Calculated properties

compound  space group  case  theory  remark  result  measured
RhCo2  Immm  -  GGA-PBEsol  -  volume 11.7 Å³/atom  -
WSiC2  P63mc, hexagonal  point defect Vac_C[0] (next to 3 Si and 1 W), 32-atom simulation cell  GGA-PBE  -  mean outward shift of the defect site's first shell of neighbours -0.165 Å; largest shift of a host atom 0.331 Å  -
NbMoSe2Te2  P-6m2  Ta substituting for Nb, 1 in 4  optB88-vdW  doubtful: it includes the strain energy of another functional's geometry  substitution energy 0.10 eV  -
TaSiC2  P63mc  (10-10) surface, 13.9 Å film  GGA-PBE  -  work function 4.71 eV  -
ordered Zn0.5Cd0.5Te  I-42d, tetragonal  -  PBE0@PBE  -  theoretical band gap 2.43 eV  -
ordered GaP0.8As0.2  Cm, monoclinic  point defect Mg_Ga (site 2 of 5), 1-in-15 replacement  rSCAN  -  theoretical widest gap near the Fermi level 1.803 eV; theoretical gap between filled and empty levels 0.000 eV  undoped GaP0.8As0.2 (alloy, F-43m): band gap 2.2 eV (300 K)
SnSSe  Cm, monoclinic  atomically thin sheet, 1 monolayer  r2SCAN+D3(BJ)  -  formation energy -0.43 eV/atom  -
zinc-blende BP  -  point defect Vac_P[0], 54-atom simulation cell  GGA-PBEsol  -  mean outward shift of the defect site's first shell of neighbours 0.130 Å; largest shift of a host atom 0.130 Å  -
half-Heusler ScNiSb  -  (110) surface, film thickness 14.9 Å  PBE0  -  theoretical smallest direct gap 1.165 eV  -
columbite TiO2  -  -  r²SCAN  -  formation energy -3.36 eV/atom  TiO2 (phase not stated): formation enthalpy -3.247 eV/atom
Be3ZnSTe2Se  Cm, monoclinic  -  GGA-PBE  -  bulk modulus 63 GPa  -
ordered Sb2Se1.5Te1.5  P-1, triclinic  atomically thin sheet, 2L  MACE-MPA-0+D3(BJ) (machine-learned potential)  -  cleavage energy 0.43 J/m2  -